Crystal & Space group & Case & Theory & Result & expt. \\
\hline
WN & P63mc & - & AM05 & density of states within about 0.4 eV of the Fermi level 0.389 states/eV per atom & - \\
WTiO$_{4}$ & I$\bar{4}$m2, No. 119 & (001) plane strained biaxially by -1% & PBEsol+U & density of states within about 0.2 eV of the Fermi level 0.294 states/eV per atom; energy relative to the unstrained cell 5.493 meV/atom; mean in-plane stress, positive in tension -7.772 GPa & - \\
GeSi$_{3}$O$_{8}$ & Cmmm, No. 65 & (001) plane strained biaxially by +0.8% & PET-OMAD-S (machine-learned potential) & volume 8 Å³ per atom & - \\
PtAg$_{2}$Cu$_{3}$ & P4mm, No. 99 & - & LDA & lattice constant a 2.780 Å; lattice constant c 10.33 Å; density 12.52 g/cm³; mean distance to the nearest neighbour 2.546 Å & - \\
hafnium zirconate & P$\bar{3}$m1, No. 164 & sheared by +4.5% between the [1$\bar{1}$00] and [11$\bar{2}$0] axes & PBE+D3(BJ) & mean distance to the nearest neighbour 2.086 Å; shortest distance from Zr to its first shell of neighbours 2.090 Å; longest distance from Zr to its first shell of neighbours 2.137 Å & - \\
GaAlO3 & R32 & - & PBE & volume 9 Å³ per atom & - \\
Sc$_{4}$InAl$_{2}$GaN$_{8}$ & P2/m, No. 10 & - & PBEsol & shortest distance from N to its first shell of neighbours 2.074 Å; longest distance from N to its first shell of neighbours 2.316 Å & - \\
CdMnGeO$_{4}$ & Imma, No. 74 & - & PBEsol & lattice constant a 6.020 Å; lattice constant b 6.151 Å; lattice constant c 9.016 Å; density 6.048 g/cm³; mean distance to the nearest neighbour 1.978 Å; shortest distance from O to its first shell of neighbours 1.870 Å & - \\
CuAu-type LiBi & - & ε_[100] = +0.8%, uniaxial & MACE-MPA-0 (machine-learned potential) & lowest optical phonon at the zone centre (negative if imaginary) 159.1 cm⁻¹ & - \\
GaN & P-6m2 & - & PBE & volume 10 Å³ per atom & GaN (P63mc): volume = 11.52 Å³/atom (diffraction) \\
Au & Im-3m & - & PBE+rVV10L & density of states within about 0.2 eV of the Fermi level 0.289 states/eV per atom; mean Fermi velocity 13.84 10⁵ m/s & - \\
YInN2 & P-3m1 & - & PBEsol & density 7.161 g/cm³; mean distance to the nearest neighbour 2.372 Å; lattice constant a 3.381 Å; lattice constant c 16.29 Å; mean distance from the In site to its 6 nearest neighbours 2.359 Å & - \\
Hg$_{3}$NiF$_{8}$ & Cmcm, No. 63 & - & PBE+U & volume 16 Å³ per atom & - \\
magnesium metasilicate & R32, No. 155 & ε_[1$\bar{1}$00] = +2.4%, uniaxial & PBE & volume 9 Å³ per atom & unstrained MgSiO3 (Pbca): volume = 10.40 Å³/atom (diffraction) \\
ZrTiN$_{2}$ & P4/mmm, No. 123 & - & PET-OMat-S (machine-learned potential) & volume 11 Å³ per atom & - \\
YScN$_{2}$ & C2/m, No. 12 & chemically ordered, C2/m & PET-OMat-S (machine-learned potential) & volume 13 Å³ per atom & - \\